Calculated properties

ZrGeO4 in P4/nbm, +2% biaxial strain in the (001) plane / DFT-PBEsol (remark: doubtful) / hole mass (harmonic mean over directions) 1.011 m_e
AgInTe₂ in I4̄2d, at 3 GPa / hybrid DFT (HSE06) / calculated band gap 1.14 eV; vs lab value: AgInTe2 (I-42d) at ambient pressure: band gap 1.03 eV
Cu3As2O8 in P-1, -1.5% uniaxial strain along [100] / PET-OMat-S (machine-learned potential) (remark: not the ground state) / volume 12.8 Å³ per atom; vs lab value: unstrained Cu3As2O8 (P21/c): volume 11.89 Å³/atom (diffraction)
Ti₃VS₃Se₅ in P3m1, +3% uniaxial strain along [1-100] / BEEF-vdW / density of states within about 0.4 eV of the Fermi level 0.503 states/eV per atom / spin polarisation near the Fermi level -0.97 % / largest spin moment on one atom 1.108 μB
Cu3AgO4 in Pmmm / DFT (r2SCAN) / formation energy -0.55 eV per atom
ordered Si₂.₅Ge₀.₅C₂ in Imm2, +1% uniaxial strain along [100] / PET-MAD-S 1.6 (machine-learned potential) / volume 12.0 Å³ per atom
Cs₂H₂SSe in P1̄, P-1 order with 100% unlike pairs / DD-RSH-CAM / calculated band gap 5.44 eV
SrPbPCl in Pmm2 / rVV10 (remark: doubtful) / hole mass (harmonic mean over directions) 1.252 m_e
ordered Cd₀.₂₅Hg₀.₇₅Sn₀.₅Si₀.₅P₂ in C2 / rSCAN (remark: doubtful: it includes the strain energy of another functional's geometry) / formation energy -0.06 eV per atom
NbS in P6̄m2, +0.75% uniaxial strain along [1-100] / PET-OMat-S (machine-learned potential) / volume 15.9 Å³ per atom; vs lab value: unstrained NbS (P-6m2): volume 15.55 Å³/atom (diffraction)
ZnNi5 in Cmmm / DFT (r2SCAN) / density of states within about 0.2 eV of the Fermi level 0.944 states/eV per atom / spin polarisation near the Fermi level -60.56 % / largest spin moment on one atom 0.556 μB
SmS₂ in P2₁/c / DFT-PBEsol / density of states within about 0.4 eV of the Fermi level 2.360 states/eV per atom / spin polarisation near the Fermi level 94.69 % / largest spin moment on one atom 5.266 μB
NaGeBiTe₃ in P3m1 / DFT-PBEsol / hole mass (harmonic mean over directions) 0.410 m_e / shear modulus (Hill average) 20.89 GPa / Young's modulus (Hill average) 52.36 GPa / elastic constant C11 71.91 GPa / elastic constant C12 18.61 GPa
Hf3Zr3GeSi2 in P-62m, +1% biaxial strain in the (11-20) plane / DFT (r2SCAN) / calculated band gap 0.00 eV
CSe₂ in P4₂/mnm, at 6 GPa / rVV10 (remark: without LO-TO splitting) / highest zone-center phonon 1244 cm⁻¹
HfTi2Te6 in P-31m, +2.4% biaxial strain in the (0001) plane, other dimensions held / r²SCAN+D3(BJ) / energy relative to the unstrained cell 10.12 meV/atom / mean in-plane stress, positive in tension 2.383 GPa
Ti₅Co₆Ni in Immm / MACE-MPA-0 (machine-learned potential) / shear modulus (Hill average) 61.66 GPa / Young's modulus (Hill average) 165.0 GPa / Poisson's ratio (Hill average) 0.338 / longitudinal speed of sound in a polycrystal 5.955 km/s / transverse speed of sound in a polycrystal 2.944 km/s / elastic Debye temperature 422.0 K
Pt2In3 in P-3m1 / DFT-PBEsol / formation energy -0.48 eV per atom
Ta₅W₃ in P4/mmm, -0.8% uniaxial strain along [001] / DFT-PBEsol / density of states within about 0.2 eV of the Fermi level 0.895 states/eV per atom / energy relative to the unstrained cell 0.696 meV/atom / uniaxial stress, positive in tension -1.773 GPa
Mg6MnAs2 in P-62m, -0.75% uniaxial strain along [0001] / DFT (LDA) / density of states within about 0.2 eV of the Fermi level 0.663 states/eV per atom / spin polarisation near the Fermi level -49.11 % / largest spin moment on one atom 3.231 μB
FePdNi in P6̄m2 / DFT-PBEsol / magnetic moment 1.26 μB per atom
Ge4SSe3 in Pm, +2% uniaxial strain along [010], other dimensions held / mBJ / calculated band gap 1.49 eV; vs lab value: GeS0.25Se0.75 (alloy, Pnma): band gap 1.27 eV (nanostructure, diffuse reflectance)
Ga₅Al₂P₄Sb₃ in R3m / BEEF-vdW (remark: doubtful: it includes the strain energy of another functional's geometry) / formation energy -0.23 eV per atom
MoMnIrGe in F4̄3m, +1% uniaxial strain along [001] / DFT (LDA) / magnetic moment 0.53 μB per atom